First-principles data

crystal	symmetry	system	functional	remark	result	experiment
Cu6GaPb	Pmm2	-1% uniaxial strain along [100]	PW91	-	calculated band-gap energy 0.0 eV	-
TiWSi4	Amm2, no. 38	-	vdW-DF-cx	-	mean atomic volume 14 Å³/atom	-
Cu2InAlS4	P-3m1	-	DFT (PBE)	-	lowest zone-center optical phonon frequency (negative if imaginary) 19.56 cm^-1	-
Cr3Si	Fm-3m, no. 225	-	DFT (PBEsol)	without LO-TO splitting	highest phonon wavenumber at q = 0 (without LO–TO splitting) 390 cm^-1	-
Te	Pm-3m, no. 221	-	DFT (PBE)	-	density of electronic states g(E) within roughly 0.2 eV on either side of the Fermi level 0.581 states/eV per atom; mean Fermi speed 15.46 10⁵ m/s; C44 3.38 GPa	-
AlGaO3	R-3, no. 148	+3% biaxial strain in the (0001) plane, other dimensions held	DFT (PBEsol)	doubtful	total energy per atom referenced to zero strain 27.32 meV atom⁻¹	-
NbV4C3	P63/mmc, no. 194	at 5 GPa	r2SCAN meta-GGA	-	a 2.884 angstrom; unit cell dimension c 23.66 angstrom; mass density 6.484 g cm⁻³; average nearest-neighbour interatomic distance 2.125 angstrom; mean distance between the niobium site and the 12 closest atoms 2.900 angstrom	-
ordered NiGe0.5Si0.5	P21/m, no. 11	-	optB86b-vdW	-	mean atomic volume 13 Å³/atom	-
beta-Y2Si2O7	C2/m	-	AM05	-	mean atomic volume 13 Å³/atom	volume = 12.91 Å³/atom (100 K, diffraction)
Rb6ClBr5	C2/m, no. 12	-	r2SCAN meta-GGA	-	mean radius of the first coordination shell around the rubidium site 3.736 angstrom	-
LiPbN	P42/mmc, no. 131	-	DFT (PBE)	-	mean atomic volume 18 Å³/atom	-
ordered Ba0.5Sr0.5TaO3	P4/mmm, no. 123	-	MACE-MPA-0 (machine-learned potential)	-	B0 171 GPa	-
Rb3AuO2	R-3c, no. 167	-	MACE-MPA-0+D3(BJ) (machine-learned potential)	-	lowest zone-center optical phonon frequency (negative if imaginary) 40.51 cm^-1	-
L10 FePd	P4/mmm	no spin	DFT (PBEsol)	-	a 2.609 angstrom; unit cell dimension c 3.641 angstrom; mass density 10.87 g cm⁻³; average nearest-neighbour interatomic distance 2.592 angstrom	FePd (L1_0, P4/mmm): a = 2.73, c = 3.73 Å (small primitive tetragonal cell)
Fe2SbPSe6	-	sheet, on the lattice of Mn2SbPSe6	DFT (PBE)	doubtful	vacuum work function 4.5 eV	-
Cd2Zn2PbGeO8	Pmm2, no. 25	+1.5% shear strain between [100] and [010]	PET-OMAD-S (machine-learned potential)	-	total energy per atom referenced to zero strain 0.343 meV atom⁻¹; shear stress 0.565 GPa	-
wurtzite SiC	-	-	DFT (PBE)	-	ΔEf -0.3 eV atom⁻¹	SiC (phase not stated): formation enthalpy = -15 kcal/mol (298 K)
CoNiGeSi	Pmm2, no. 25	-	DFT (PBE)	doubtful: it relaxed to a cell whose proportions differ from the given one's by over 8%	density of electronic states g(E) within roughly 0.2 eV on either side of the Fermi level 0.570 states/eV per atom; mean Fermi speed 2.954 10⁵ m/s	-
MnZnO2	P3m1, no. 156	spins alternating (10-11) planes	DFT (PBEsol)	-	mean atomic volume 12 Å³/atom	-
L10 PtCo	P4/mmm, no. 123	-	DFT (PBEsol)	not the ground state; doubtful: the run may have ended in a false, metastable or unconverged electronic or spin state	mean atomic volume 13 Å³/atom	volume = 13.34 Å³/atom (diffraction)
La2Ag2ZnSn	Pc, no. 7	-	vdW-DF	doubtful: it includes the strain energy of another functional's geometry	ΔEf -0.3 eV atom⁻¹	-
GeSiN2O	P21	+2.25% biaxial strain in the (100) plane	DFT (PBE)	-	me* 0.41 m₀	-
NbMo7	C2/m, no. 12	-	MACE-MPA-0 (machine-learned potential)	-	lowest zone-center optical phonon frequency (negative if imaginary) 154.9 cm^-1	-
Ti3W3Ir2	Pmm2, no. 25	-2.4% biaxial strain in the (001) plane	DFT (PBEsol)	-	mean atomic volume 15 Å³/atom	-